triclinic Re3Se4Cl (space group P-1) by r²SCAN+rVV10 -> average volume per atom 22 A^3/atom
cubic copper zirconium sulfide Cu4ZrS4 (space group P-43m) by r²SCAN+rVV10 -> average volume per atom 18 A^3/atom
monoclinic intermetallic Ra2PdAu (space group P21/m), spin polarisation off by r2SCAN -> average volume per atom 35 A^3/atom
tetragonal cesium calcium rhodium germanide CsCaRh4Ge4 (space group P4/mmm) by r2SCAN -> average volume per atom 22 A^3/atom
cubic RuTeS (space group P213) by r²SCAN+rVV10 -> average volume per atom 18 A^3/atom
tetragonal beryllium gallium selenide BeGa2Se4 (space group I-4) by HSE06+D3 -> average volume per atom 21 A^3/atom
rhombohedral Hf3NbC2N2 (space group R-3m) by r2SCAN -> average volume per atom 12 A^3/atom
rhombohedral cesium magnesium chloride CsMgCl3 (space group R-3m) by r²SCAN+rVV10 -> average volume per atom 27 A^3/atom
orthorhombic LaBO3 by r2SCAN -> average volume per atom 12 A^3/atom; vs lab value: volume 12.52 Å³/atom (diffraction)
hexagonal intermetallic Be71Cd (space group P-62m) by r2SCAN -> average volume per atom 8 A^3/atom
orthorhombic RbGeBr3 (space group Pna21) by r²SCAN+rVV10 -> average volume per atom 34 A^3/atom; vs lab value: volume 34.80 Å³/atom (diffraction)
monoclinic zirconium molybdenum ruthenium arsenide ZrMoRu2As2 (space group P21/m) by r2SCAN -> average volume per atom 16 A^3/atom
tetragonal barium zirconium nitride BaZrN2 (space group P4/nmm) by r2SCAN -> average volume per atom 18 A^3/atom
Ti5SiSb2 (space group I4/mcm) by r2SCAN -> average volume per atom 17 A^3/atom
tetragonal intermetallic LaPdBi (space group P4/nmm) by r²SCAN+rVV10 -> average volume per atom 27 A^3/atom
CsLiY2O4 (space group R3m) by r2SCAN -> average volume per atom 16 A^3/atom
sanmartinite (ZnWO4) by r²SCAN+D4 -> average volume per atom 11 A^3/atom; vs lab value: volume 11.07 Å³/atom (293 K, diffraction)
CaCu5-type LaCu5 (space group P6/mmm) by r2SCAN -> average volume per atom 16 A^3/atom
tetragonal lanthanum nickel silicide La5Ni6Si6 (space group I4/mmm) by r²SCAN+rVV10 -> average volume per atom 19 A^3/atom
tetragonal samarium copper silicide SmCu2Si2 (space group I4/mmm) by PBEsol -> average volume per atom 16 A^3/atom
Ni4ZnB4 (space group Pmmn) by r2SCAN -> average volume per atom 9 A^3/atom
rhombohedral HeTi8C4 (space group R-3m) by r2SCAN -> average volume per atom 13 A^3/atom
orthorhombic tantalum chromium silicide TaCrSi (space group Pnma) by r2SCAN -> average volume per atom 14 A^3/atom
tetragonal strontium lead hafnium oxide Sr2PbHf2O7 (space group I4/mmm) by r2SCAN -> average volume per atom 15 A^3/atom